Calculated properties

Formula & Space group & System & expt. & Functional & Remark & Average volume per atom [Å³ per atom] \\
\hline
OsNb$_{11}$ & Immm, No. 71 & - & - & MACE-MPA-0 (machine-learned potential) & - & 18 \\
MgSr$_5$O$_6$ & C2/m, No. 12 & biaxial ε$_∥$ = +1%, (100) plane & - & r2SCAN+D3(BJ)-ATM & - & 16 \\
CuPtY$_2$ & P4/mmm, No. 123 & - & - & PBEsol & - & 20 \\
Sn$_3$AgBa & I4mm, No. 107 & - & - & PET-OMat-S (machine-learned potential) & - & 30 \\
Ru2HfGe2 & I4/mmm & - & - & HSE06 & - & 16 \\
HfZr3Zn2 & P4mm & - & - & r2SCAN+SOC & - & 20 \\
VLi$_3$Se$_4$ & P$\bar{4}$3m, No. 215 & - & - & PBEsol & - & 28 \\
VInF3 & Pm-3m & -3% biaxial strain in the (111) plane & - & rMS-RPBEl & - & 15 \\
ZnBa$_2$F$_6$ & P$\bar{3}$m1, No. 164 & uniaxial strain ∥ [0001]: -0.75% & - & PBEsol & - & 14 \\
Ti2SiO & R3m & - & - & MACE-MPA-0 (machine-learned potential) & doubtful: it relaxed to a cell whose proportions differ from the given one's by over 8% & 12 \\
Zn$_2$PdLaSi & I4mm, No. 107 & - & - & r2SCAN+SOC & - & 19 \\
Mg$_2$Na$_2$Si$_2$O$_7$ & P$\bar{3}$1m, No. 162 & - & - & LAK & - & 11 \\
NbTe & P-6m2 & - & - & PBEsol & - & 21 \\
CsS & P$\bar{6}$m2, No. 187 & - & CsS (Immm): volume = 43.97 Å³/atom (diffraction) & LDA & - & 35 \\
HfLaMg$_6$ & P4/mmm, No. 123 & - & - & PBEsol & - & 23 \\
BaHOBr & P6$_3$mc, No. 186 & - & - & MACE-MPA-0 (machine-learned potential) & - & 25 \\